orthorhombic TiRu$_3$O$_8$ (space group Immm, #71)
functional: PET-OMat-S (machine-learned potential)
mean atomic volume: 10.7 Å³/atom

CdZn11 (space group Pmm2)
functional: PBE
mean atomic volume: 15.7 Å³/atom

hcp Pd (space group P63/mmc)
functional: PET-OMat-S (machine-learned potential)
mean atomic volume: 15.4 Å³/atom
measured: Pd (Fm-3m): volume = 14.75 Å³/atom (diffraction)

Au (space group Fm-3m)
functional: PBE+D3
mean atomic volume: 17.2 Å³/atom
measured: volume = 16.96 Å³/atom (diffraction)

Sr2CdAlBi4 (space group I-4m2)
functional: PBE
mean atomic volume: 31.5 Å³/atom

trigonal MgZnO$_2$ (space group P3m1, #156), +1% biaxial strain in the (0001) plane
functional: PET-OMat-S+D3(BJ) (machine-learned potential)
mean atomic volume: 12.1 Å³/atom

monoclinic ZrMoSi$_4$ (space group P2, #3)
functional: SevenNet-l3i5 (machine-learned potential)
mean atomic volume: 15.0 Å³/atom

orthorhombic V$_8$Cr$_2$O$_{15}$F$_5$ (space group Amm2, #38)
functional: PBE+U
mean atomic volume: 11.1 Å³/atom

HfIrSi2 (space group Pmma)
functional: PBE
mean atomic volume: 16.1 Å³/atom

orthorhombic Ba$_2$TiSnO$_6$ (space group Pmm2, #25), at 6 GPa
functional: rigid-ion Morse (force field)
remark: doubtful
mean atomic volume: 13.0 Å³/atom

orthorhombic TaV$_3$O$_8$ (space group Cmmm, #65)
functional: PBEsol
mean atomic volume: 10.2 Å³/atom

tetragonal Hf$_2$Ag (space group I4/mmm, #139), at 1.5 GPa
functional: RPBE
mean atomic volume: 21.1 Å³/atom